| crystal | space group | case | method | calculated band gap [eV] | measured |
|---|---|---|---|---|---|
| YSc4AlN6 | #99 | under biaxial strain of -2% in the (001) plane | PBEsol | 0.0 | - |
| AgInSe2 | #166 | uniaxial ε_[1-100] = +2.4%, ε⊥ = 0 | PBEsol | 0.0 | unstrained AgInSe2 (I-42d): band gap 1.18 eV |
| In2Ga3AsN4 | #1 | +2.4% uniaxial deformation along [001] | HSE06@PBE | 1.1 | - |
| Fe5Pt2Ni3 | #10 | pressurized to 12 GPa | PBEsol | 0.0 | - |
| W3SSe5 | - | 2D slab | HSE06@PBE | 2.1 | - |
| TaN | #109 | - | HSE06 | 1.1 | TaN (ε, hexagonal, P-62m): band gap 0 eV (a metal, no gap) |
| LiF | Fm-3m | at 5 GPa | r2SCAN | 11.2 | LiF (NaCl structure, Fm-3m) at ambient pressure: band gap 13.6 eV |
| Ir2PtPdSi4 | #6 | under biaxial strain of +0.8% in the (001) plane | PBEsol | 0.0 | - |
| SnSi6Ge7 | #160 | uniaxial ε_[0001] = +2%, ε⊥ = 0 | PBE | 0.0 | - |
| 4H-SnS2 | - | - | GW (G0W0@PBE) | 1.9 | band gap 2.22 eV (4-layer polytype, optical absorption) |
| Sb2Ge3O9 | - | 2D slab | LAK | 4.8 | - |
| MgH4O2Cl2 | #12 | +3.38% shear deformation between [001] and [010] | GW (G0W0@PBE) | 8.3 | - |
| Hf2ZrTiO8 | #115 | under biaxial strain of +2.4% in the (001) plane | GW (G0W0@PBE) | 3.8 | - |
| Sr2LaTaO6 | Pmm2 | - | LAK | 2.9 | - |
| B2O3 | #167 | - | rev-vdW-DF2 | 4.6 | B2O3 (amorphous): optical gap 7.2 eV |
| ordered In0.5Al1.5O3 | #146 | (0001) in-plane biaxial strain of +2%, no out-of-plane cell relaxation | PBEsol+D3(BJ) | 3.2 | - |
| LiNbO3-type ZnGeO3 | #161 | - | PBEsol | 1.6 | - |
| HfZrSi2O8 | #119 | -0.8% uniaxial deformation along [100] | HSE06@PBE | 7.0 | - |
| Li8ZrO6 | R-3 | - | HSE06@PBE | 7.0 | - |
| ZnAl2HfO6 | P-3m1 | - | HSE06 | 2.6 | - |
| CaZrO2I2 | #99 | - | r2SCAN | 1.4 | - |
| Mg3ZnSe4 | P-6m2 | - | PW91 | 0.6 | - |
| Sc2InN3 | #164 | - | GW (G0W0@PBE) | 2.0 | - |
| cubic KCdF3 | Pm-3m | - | r2SCAN | 3.8 | - |